Computed values

perovskite MgCNi$_3$ was studied in DFT-LDA, where its atomic volume equals 10.5 A^3/atom. cubic Ir$_2$La [Fd-3m, #227] was studied in GGA-PBE, where its atomic volume equals 19.3 A^3/atom. As measured, it has a volume of 18.92 Å³/atom (diffraction). Within GGA-PBEsol, moissanite-6H (carborundum) is found to have an atomic volume of 10.3 A^3/atom. Measurements on SiC (P63mc) find a volume of 10.36 Å³/atom (6-layer polytype, diffraction). cubic WSi [Pm-3m, #221] was studied in DFT-LDA, where its atomic volume equals 13.7 A^3/atom. trigonal B$_2$NP [P3m1, #156] was studied in revPBE, where its atomic volume equals 9.0 A^3/atom. Within GGA-PBEsol, zinc-blende AlAs [F-43m] (at 4 GPa) is found to have an atomic volume of 21.7 A^3/atom. As measured, AlAs (F-43m) at ambient pressure has a volume of 22.67 Å³/atom (diffraction). Within MACE-MPA-0 (machine-learned potential), trigonal ordered In$_{0.5}$Al$_{0.5}$P [P3m1, #156] (-1.5% biaxial strain in the (0001) plane) is found to have an atomic volume of 23.1 A^3/atom. Within r2SCAN+D3(BJ), MgGeN2 [P3m1] (+1.5% biaxial strain in the (0001) plane) is found to have an atomic volume of 12.1 A^3/atom. Within GGA-PBE, hexagonal niobium diboride is found to have an atomic volume of 9.2 A^3/atom. Within PET-MAD-S 1.6 (machine-learned potential), CaCu2Si2 [I4/mmm] is found to have an atomic volume of 16.0 A^3/atom. As measured, CaCu2Si2 (I4/mmm) has a volume of 16.32 Å³/atom (diffraction). trigonal ordered Sn$_{0.25}$Si$_{0.75}$ [P3m1, #156] was studied in GGA-PBE, where its atomic volume equals 23.9 A^3/atom. magnesium monoxide was studied in PBE+D2, where its atomic volume equals 9.3 A^3/atom. Experiment gives it a volume of 9.35 Å³/atom (300 K, diffraction). Within GGA-PBEsol, rhombohedral Al$_6$Ag [R-3, #148] is found to have an atomic volume of 16.3 A^3/atom. Within GGA-PBE, Cs4I3Br [Im-3m] is found to have an atomic volume of 45.9 A^3/atom. anatase titanium(IV) oxide (+3% biaxial strain in the (110) plane) was studied in GGA-PBEsol, where its atomic volume equals 11.6 A^3/atom. In the lab, unstrained TiO2 (I41/amd) shows a volume of 11.35 Å³/atom (298 K, diffraction). AlBN2 [R3m] (+1% uniaxial strain along [0001]) was studied in r²SCAN, where its atomic volume equals 8.3 A^3/atom.